First-principles data

| Compound | Symmetry | Case | Theory | Result | expt. |
|---|---|---|---|---|---|
| BiSbTeSe2 | R3m | - | hybrid DFT (HSE06) | computed least direct gap 0.62 eV | BiSbTeSe2 (alloy, R-3m): band gap = 0.16 eV (300 K, onset of infrared transmittance) |
| Li5Fe3Sb2O10 | P1 | - | HSE06, on the structure from r2SCAN+U, of the electrons alone, at long wavelengths | birefringence 0.112; refractive index 1.969 | - |
| Mg3Si9B36C | R3m | - | DFT (r2SCAN) | density 2.51 g/cm³; energy above competing phases -2 meV/atom; cohesive energy 5.80 eV/atom | - |
| GdV2O4 | I41/amd | - | Boltzmann equation in r2SCAN | share of the lattice thermal conductivity that is tunnelling between modes at 300 K by the Boltzmann equation in r2SCAN 5.36 %; mean width of the phonons, as a share of their frequency, at 300 K by the Boltzmann equation in r2SCAN 1.45 % | - |
| NaCd2InTe4 | I-42m | (110) surface | DFT (r2SCAN) | surface energy 0.27 J/m² | - |
| Nb5B6 | Cmmm | - | DFT (r2SCAN) | resistivity at 300 K of a square wire 8 nm wide in r2SCAN, with any correction for spin-orbit coupling 24.3 μΩ cm; Drude lifetime of the electrons at 300 K in r2SCAN, with any correction for spin-orbit coupling 15.5 fs; phonon-limited resistivity at 77 K by Ziman's formula in r2SCAN, with any correction for spin-orbit coupling 0.81 μΩ cm; plasma energy in r2SCAN, with any correction for spin-orbit coupling 5.04 eV; rise of the phonon-limited resistivity with temperature at 300 K in r2SCAN, with any correction for spin-orbit coupling 0.459 % per K; ratio of the highest to the lowest resistivity by direction in r2SCAN, with any correction for spin-orbit coupling 1.27 | - |
| Nb4H3Se2S6 | P63/mmc | - | DFT (LDA) | shear modulus 37 GPa; Young's modulus 92 GPa | - |
| Sc2Cu17 | R-3m | (11-23) surface | DFT (r2SCAN) | surface energy 1.63 J/m² | - |